Calculated properties

MACE-MPA-0+D3(BJ) (machine-learned potential) run on Sn2S3Se (space group Cm), +0.75% equibiaxial strain in (100) finished: cell volume per atom = 23.2 Å3/atom
PBE run on Ga3PNSb (space group P3m1) (remark: doubtful) finished: electronic DOS in a window of about ±0.2 eV centered on the Fermi energy = 0.180 states/eV per atom
r2SCAN run on PbGe2C (space group P3m1), -3% equibiaxial strain in (0001) finished: electronic DOS in a window of about ±0.2 eV centered on the Fermi energy = 0.382 states/eV per atom, avg. Fermi velocity v_F = 6.549 10⁵ m/s
r2SCAN run on NaBiTi2O6 (space group C2/m), +1% equibiaxial strain in (100) finished: computed VBM–CBM gap = 3.15 eV [measured: unstrained Bi0.5Na0.5TiO3 (rhombohedral perovskite, R3c): band gap 3.3 eV]
Stillinger-Weber (force field) run on hexagonal CdSe (remark: without LO-TO splitting) finished: maximum zone-center phonon frequency (no LO-TO splitting) = 260 cm^-1
LAK run on CuAuSn8 (space group C222) finished: formation energy = 0.23 eV per atom
LDA run on GeBiSbS4 (space group I-4m2) finished: formation energy = -0.24 eV per atom
HSE06@PBE run on BaCaHf2O6 (space group Pmm2) finished: computed E_g^dir = 5.731 eV
r2SCANh run on Pb2HfTiO6 (space group Pmm2), -0.75% [010] uniaxial strain finished: computed E_g^dir = 3.537 eV
r2SCAN run on ruthenarsenite (RuAs), -3% [001] uniaxial strain finished: length of lattice vector a = 5.651 Å, lattice constant b = 3.509 Å, lattice parameter c = 6.145 Å, calculated density = 9.593 g/cm3, average distance from each atom to its closest neighbor = 2.448 Å, smallest first-neighbour distance of arsenic = 2.448 Å [measured: RuAs (Pnma): a = 5.717, b = 3.338, c = 6.313 Å (powder X-ray diffraction, on the paper's own axes)]
r2SCAN run on Hf2SeTe3 (space group P3m1) (remark: doubtful: it includes the strain energy of another functional's geometry) finished: formation energy = -0.94 eV per atom
PBEsol run on ferroelectric LiTaO3 (space group R3c) finished: lowest ω_opt(Γ) (< 0 if imaginary) = 140.5 cm^-1
PBE+D3 run on CuPt-ordered InGaAs2 (space group R3m) finished: formation energy = -0.28 eV per atom
MACE-MPA-0+D3(BJ) (machine-learned potential) run on cubic CaZrO3 (space group Pm-3m) finished: longitudinal sound velocity v_l (polycrystalline) = 8.117 km s⁻¹, S-wave velocity of the polycrystalline material = 4.406 km s⁻¹, elastic Debye temperature θ_D = 604.6 K
MS2 run on Sc2AlBN4 (space group Pm) finished: average electron effective mass = 0.49 m₀
AM05 run on SiO2 (space group P6222) finished: energy relative to the Cmcm phase = -25.33 meV atom⁻¹